DFT results

LDA run on orthorhombic RbCuO₂ (space group Cmcm) finished: volume = 18.1 Å³ per atom [experimental value: volume = 19.50 Å³/atom (diffraction)]
r²SCAN run on rhombohedral SrNi₂Cd (space group R3̄m) finished: volume = 21.4 Å³ per atom
HISS+SOC run on tetragonal ordered ZnSe₀.₂₅Te₀.₇₅ (space group I4̄2m) finished: volume = 27.0 Å³ per atom
r2SCAN+D3(BJ) run on trigonal SbGaSO₆ (space group P312) finished: volume = 10.8 Å³ per atom
r²SCAN run on orthorhombic ordered Na₁.₇₅Li₀.₂₅O (space group Imm2) finished: volume = 15.3 Å³ per atom
GGA-PBEsol run on monoclinic Pb₃Zn₂SeSTe₃ (space group Cm) finished: volume = 30.4 Å³ per atom
r2SCAN+SOC run on tetragonal Rb₂NaLuF₆ (space group I4/m) finished: volume = 16.8 Å³ per atom
PET-MAD-S 1.6+D3(BJ) (machine-learned potential) run on orthorhombic CsRb₃TeHI (space group Imm2) finished: volume = 41.2 Å³ per atom
GGA-PBEsol run on cubic IrPt₃Si₈ (space group Pm3̄m) finished: volume = 15.7 Å³ per atom
vdW-DF3-opt1 run on tetragonal Zr₂Ti₂BiSb (space group I4mm) finished: volume = 20.7 Å³ per atom
r²SCAN run on monoclinic ordered InP₀.₂₅As₀.₇₅ (space group Pm) finished: volume = 27.8 Å³ per atom
HSE run on trigonal Sn₄Si₃C (space group P3m1) finished: volume = 24.2 Å³ per atom